Formula	Space group	Method	Result	expt.
platinum disulfide (PtS2)	#166	r2SCAN+rVV10	volume 19 Å³ per atom	PtS2 (P-3m1): volume = 18.26 Å³/atom (diffraction)
NbRuPtZn	I-4m2	r²SCAN	bulk modulus 233 GPa	-
La2Mo2O7	Pnnm	r2SCAN+U shifted to the HSE06 gap	refractive index at long wavelengths 2.46; electronic permittivity 6.05; refractive index at 589 nm 2.62; birefringence at long wavelengths 0.241; birefringence at 589 nm 0.331; onset of direct absorption at 1 per μm 2.77 eV	-
CeHfTi2O8	#82	r²SCAN	energy above hull 51 meV/atom; cohesive energy 7.03 eV/atom; density 6.58 g/cm³; formation energy with spin-orbit coupling -3.492 eV/atom	-
Cs2H4TeO6	#15	r2SCAN+rVV10	electron mass (at 7° from the normal to the ab plane) 0.45 m_e; electron mass (at 7° from a) 0.59 m_e; electron mass (along b) 0.63 m_e	-
MgIrAsO6	#163	r²SCAN	formation energy -1.5 eV per atom	-
Ba3Nb16O23	#65	r²SCAN	mean Bader basin volume (Ba) 22.2 Å³; mean Bader basin volume (Nb) 12.5 Å³; mean Bader basin volume (O) 12.1 Å³	-
Ni2PtAu	P4/mmm	r²SCAN	reflectance (450 nm) 58 %; reflectance (550 nm) 66 %; reflectance (633 nm) 70 %; reflectance (650 nm) 72 %	-